Calculated properties

| formula | symmetry | case | functional | remark | result | lab value |
|---|---|---|---|---|---|---|
| tetragonal cesium lead bromide CsPbBr3 (100) | I4/mcm, no. 140 | 12.2 Å film | DFT (PBEsol) | - | E_vac − E_VBM 5.8 eV | CsPbBr3 (orthorhombic perovskite, Pnma): ionisation energy = 6.53 eV (film, UPS with fitted band onset) |
| orthorhombic Ni4As3Bi | Imm2, no. 44 | - | PET-OMat-S (machine-learned potential) | doubtful: it relaxed to a cell whose proportions differ from the given one's by over 8% | shear modulus (VRH average) 35.20 GPa; polycrystalline Young's modulus (Hill) 96.00 GPa | - |